Cd4Se3Te (space group Cm) ((100)-plane biaxial strain: +2.4%, cell clamped out of plane) was studied in vdW-DF-cx, where its average electron effective mass equals 0.05 m₀.
gray arsenic (space group R-3m) (uniaxial strain ε = -1% along [1-100]) was studied in rVV10, where its mean atomic volume equals 23.8 A^3/atom. Measurements on unstrained As (R-3m) find a volume of 21.52 Å³/atom (299 K, diffraction).
Within DFT-r2SCAN, HfRh6Au2 (space group Immm) is found to have a mean atomic volume of 15.1 A^3/atom.
Within DFT-PBEsol, CaZn2Ga (space group R-3m) (with the lattice vectors of CaCu2Ga) is found to have an incompressibility of 68 GPa.
Within DFT-PBEsol, Fe4IrGa5 (space group P4/mmm) is found to have a density of 10.53 g/cm³, a ⟨dNN⟩ of 2.488 Å, a length of lattice vector a of 2.898 Å, a lattice parameter c of 14.35 Å and a mean radius of the first coordination shell around the gallium site of 2.650 Å.
Within DFT-r2SCAN, Ir2AgRu4 (space group Imm2) (at a pressure of 2 GPa) is found to have a density of states N(E) averaged over approximately EF ± 0.2 eV of 0.953 states/eV per atom.
Within PET-OMAD-S (machine-learned potential), NaScW2O8 (space group P-3m1) (remark: without LO-TO splitting) is found to have a maximum zone-center phonon frequency (no LO-TO splitting) of 989 cm-1.
KTlO (space group C2/m) was studied in DFT-PBEsol, where its average electron effective mass equals 0.39 m₀.
LaRuRhPt3 (space group Imma) was studied in DFT-PBEsol, where its mean atomic volume equals 17.7 A^3/atom.
TaNbAsP (space group Cm) was studied in SevenNet-0 (machine-learned potential), where its E_form equals -0.73 eV/atom.
Within DFT-r2SCAN, Hf2InP (space group P63/mmc) (under biaxial strain of -0.75% in the (0001) plane) is found to have a mean atomic volume of 20.3 A^3/atom.
Within DFT (LDA), C4H6N2Se3 (space group P21/c) is found to have a direction-averaged hole mass mh (harmonic mean) of 4.118 m₀.